DFT results

| compound | space group | system | method | remark | result | measured |
|---|---|---|---|---|---|---|
| monoclinic Ge2Sc2SeTe4 | Cm | - | LDA | - | calculated maximum gap around the Fermi energy 0.722 eV; calculated E_LUMO − E_HOMO 0.722 eV | - |
| trigonal GaInP2 | P3m1 | neutral In vacancy defect, 36-atom cell | r2SCAN+D4 | doubtful | calculated maximum gap around the Fermi energy 0.990 eV | undoped Ga0.5In0.5P (alloy, F-43m): band gap 1.92 eV (298 K, totally disordered alloy, near 1:1 Ga:In) |
| monoclinic As2S3 | C2/m | - | LAK | - | calculated maximum gap around the Fermi energy 1.109 eV; calculated E_LUMO − E_HOMO 1.109 eV | As2S3 (amorphous): optical gap 2.28 eV (300 K, photon energy where absorption coefficient is 100 cm-1, optical absorption) |
| H2CdO2 | - | neutral O vacancy defect in a sheet, 35-atom cell | PBE+D3(BJ) | - | calculated maximum gap around the Fermi energy 2.891 eV; calculated E_LUMO − E_HOMO 2.891 eV | - |
| SiO2 | P6322 | neutral Si vacancy, 36-atom cell | HSEsol | - | calculated maximum gap around the Fermi energy 4.244 eV; calculated E_LUMO − E_HOMO 0.337 eV; net magnetic moment of the simulation cell (spin only) 4 Bohr magnetons; maximum local spin moment 0.874 Bohr magnetons | undoped SiO2 (amorphous, fused silica): band gap 9.0 eV (298 K) |
| WMoS2Se2 | P-3m1 | - | HSE06 | - | calculated maximum gap around the Fermi energy 1.032 eV; calculated E_LUMO − E_HOMO 1.032 eV | WMoS2Se2 (alloy, P63/mmc): optical gap 1.74 eV (nanostructure, UV-Vis absorbance) |
| InGaAl2O6 | Cm | neutral In-on-Al antisite (site 1 of 2), 30-atom cell | HSE06@PBE | - | calculated maximum gap around the Fermi energy 4.393 eV; calculated E_LUMO − E_HOMO 4.393 eV | - |
| monoclinic Cd6S5Se | Cm | Zn-for-Cd substitution (site 1 of 6), 1 in 18 | HSE06@PBE | - | calculated maximum gap around the Fermi energy 2.013 eV; calculated E_LUMO − E_HOMO 2.013 eV | - |